Simulation summary

[PBEsol0] CoGa2Se4 (space group I-42m, #121): mean atomic volume = 23.2 Å³ per atom
[LDA] Cd2MgSeTe2 (space group Imm2): mean atomic volume = 30.3 Å³ per atom
[HSE06] AgCu2PS4 (space group Pmn21, #31): theoretical min. direct gap = 2.604 eV
[DD-r²SCANH] BeScAlSe4 (space group I-4, #82), with the lattice vectors of BeGaAlSe4: theoretical min. direct gap = 3.646 eV
[r2SCAN] SiN2 (space group Pa-3, #205), (001) plane strained biaxially by -2.4% (remark: without LO-TO splitting): ω_max(Γ) = 1070 1/cm
[PET-OMAD-S (machine-learned potential)] hexagonal OsB2: elastic modulus C44 = 195.3 GPa, Poisson's ratio (Hill) = 0.264, longitudinal wave velocity of the polycrystalline aggregate = 6.367 km/s, transverse elastic wave velocity in the polycrystal = 3.606 km/s, Θ_D (elastic) = 575.2 K; vs expt.: OsB2 (orthorhombic OsB2 type, Pmmn): Debye temperature 539 K (calorimetric, heat capacity)
[PBEsol] V4LiCuC2 (space group P-6m2, #187) (remark: doubtful: the average over energy may be far from the value at the Fermi level itself, and can even change the other way): mean density of states in a window of roughly ±0.2 eV centred on E_F = 0.766 states/eV per atom
[r²SCAN+SOC] Ta2TiSi2C5 (space group P3m1, #156): mean density of states in a window of roughly ±0.2 eV centred on E_F = 0.288 states/eV per atom
[PET-OMAD-S (machine-learned potential)] SrCa2LiN (space group P4/mmm, #123): elastic modulus C44 = 18.53 GPa, Poisson's ratio (Hill) = 0.244, longitudinal wave velocity of the polycrystalline aggregate = 5.272 km/s, transverse elastic wave velocity in the polycrystal = 3.067 km/s, Θ_D (elastic) = 343.2 K
[CAM-B3LYP] YGe2NbO8 (space group I-4, #82), with the lattice vectors of ScGe2NbO8: theoretical min. direct gap = 8.027 eV
[PBEsol] Rh3CuNi4 (space group P4/mmm, #123), with the lattice vectors of Rh3CuAl4: theoretical band gap = 0.00 eV
[HSE06] Ca3PIBr2 (space group P4/mmm): m_e* = 0.37 m₀
[LDA] AlBNP (space group Pmm2, #25) (remark: doubtful: it includes the strain energy of another functional's geometry): ΔH_f = -0.53 eV atom⁻¹
[r2SCAN] Rh3Zn2Sb (space group P-3m1, #164), +2% [11-20] uniaxial strain: min. optical phonon freq. at Γ (imag. as negative) = 95.73 1/cm
[rMS-RPBEl] HfSi5C6 (space group R3), +1.5% biaxial strain in the (0001) plane: E(ε) − E(0) = 7.483 meV atom⁻¹, ⟨σ_∥⟩ (tension positive) = 7.042 GPa
[r2SCAN] Mg2Cd2S3Se (space group R3m, #160): mean atomic volume = 24.8 Å³ per atom